monoclinic Sr2GeSiAs4 [C2/c, no. 15] by HSE -> calculated min. direct gap 1.18 eV, calculated band gap in the presence of spin-orbit coupling 1.09 eV
orthorhombic La2Th2CN3 [Pmmm, no. 47] by r²SCAN -> cell volume per atom 18.4 Å³/atom
monoclinic BiSb2O6 [C2/c, no. 15], (1 0 0) surface plane, slab: large by the study of adsorption in HSE06 (starting from r2SCAN's structures) -> OH adsorption energy (HSE06) 1.85 eV
orthorhombic CsLi2AlO3 [Ama2, no. 40] by r²SCAN -> elastic shear modulus 44 GPa, elastic modulus 110 GPa
In7AlAs8 [C2], (11-2) surface by r2SCAN+rVV10 -> specific surface energy 0.73 J m⁻²
Dion–Jacobson layered perovskite potassium calcium niobate [P2_1/m, no. 11] by r²SCAN -> calculated E_gap 2.47 eV; vs measured: optical gap 3.5 eV (at an unstated temperature)
LaCoO3 [P21/m] by r²SCAN -> net magnetization 0.00 Bohr magnetons per atom; vs measured: LaCoO3 (phase not stated): saturation moment per atom 0.14 μB (film, 10 K, epitaxially strained on LSAT(111))
Ta7Fe6 [R-3m], (10-11) surface by r²SCAN -> specific surface energy 2.91 J m⁻²